DFT results

- CsCl-type FeTi: PET-OMat-S (machine-learned potential) Hill shear modulus 93.75 GPa, Young's modulus (Voigt–Reuss–Hill average) 240.3 GPa, single-crystal elastic constant C11 347.1 GPa, single-crystal elastic constant C12 101.3 GPa, single-crystal elastic constant C44 78.11 GPa, Hill-averaged Poisson ratio 0.281; vs observed: C11 310 GPa (B2 (CsCl type), ultrasonic resonance and velocity), C12 86 GPa (B2 (CsCl type), ultrasonic resonance and velocity), C44 74.9 GPa (B2 (CsCl type), ultrasonic resonance and velocity)
- Cu$_{2}$NiSn (Cmcm): MACE-MPA-0 (machine-learned potential) Hill shear modulus 43.63 GPa, Young's modulus (Voigt–Reuss–Hill average) 117.1 GPa, Hill-averaged Poisson ratio 0.342, longitudinal sound speed in the polycrystalline material 4.460 km s⁻¹, v$_{t}$ (polycrystal) 2.186 km s⁻¹, θ$_{D}$ from elastic constants 304.4 K